First-principles data

Calculations on the (100) facet of WTaSi<sub>4</sub> [C2/m, #12] (4.0-Å-thick slab) with r2SCAN yield a work function of 4.42 eV.

Calculations on the (100) facet of W<sub>4</sub>Ti [C2/m, #12] (6.5-Å-thick slab) with AM05 yield a work function of 4.33 eV.

With PBE, we obtain for the (10-10) surface of RuCo [P-3m1] (6.9 Å film) a work function of 4.73 eV.

With PBE, we obtain for the (110) facet of ordered Hf<sub>0.5</sub>Ti<sub>0.5</sub>Si<sub>2</sub> [F222, #22] (6.4-Å-thick slab) a work function of 4.03 eV.

Calculations on the (110) facet of HfTi<sub>2</sub>CN<sub>2</sub> [I4/mmm, #139] (4.4-Å-thick slab) with PBEsol yield a work function of 2.79 eV.

Calculations on the (001) surface of Ta2NbGe6 [C222] (13.6 Å film) with PBEsol yield a work function of 4.47 eV.

Calculations on the (311) facet of fcc La [Fm-3m, #225] (10.8-Å-thick slab) with PBEsol yield a work function of 3.00 eV. Measurements on La (phase not stated) find a work function of 3.3 eV (thermionic).

Calculations on the (110) facet of CsCl-type CuY (12.3-Å-thick slab) with PBE yield a work function of 3.26 eV.

Calculations on the (001) facet of Sr [Fm-3m, #225] (15.0-Å-thick slab) with HSE06 yield a work function of 2.60 eV. When Sr (Fm-3m) is measured, the work function is 2.59 eV (experimental value quoted from Michaelson's 1977 compilation).

Calculations on a (11-20)-oriented slab of CuCo (thickness t ≈ 7 Å) with PBE yield a work function of 4.42 eV.

Calculations on a (0001) film of Fe3Co2 (about 8 Å thick ({111} on the underlying cubic axes), with Pd for the outermost Co) with r2SCAN yield a work function of 4.40 eV.

Calculations on Cd substituting for Ga (next to 1 Ga and 3 Te) in a sheet of Ga2TeSe (12.5% Cd) with MS2 (remark: doubtful) yield a work function of 5.63 eV.